Computed values

| formula | space group | system | expt. | theory | result |
|---|---|---|---|---|---|
| rutile ZnF2 | P42/mnm | +2% biaxial strain in the (001) plane | unstrained ZnF2 (P42/mnm): volume 11.56 Å³/atom (diffraction) | DFT-PBEsol | volume per atom 11.9 Å^3/atom |
| L12 Cu3Au | Pm-3m | - | a = 3.749 Å (simple cubic, cP4) | DFT-PBEsol | lattice parameter a 3.715 angstrom; volumetric mass density 12.55 g/cc; avg. NN distance rNN 2.627 angstrom; avg. distance from Au to its 12 NNs 2.627 angstrom |
| tetragonal BiLa2 | I4/mmm | - | - | DFT-r2SCAN | density of electronic states g(E) within roughly 0.4 eV on either side of the Fermi level 1.117 states/eV per atom |
| RuMo | P-3m1 | - | - | MACE-MPA-0 (machine-learned potential) | volume per atom 14.9 Å^3/atom |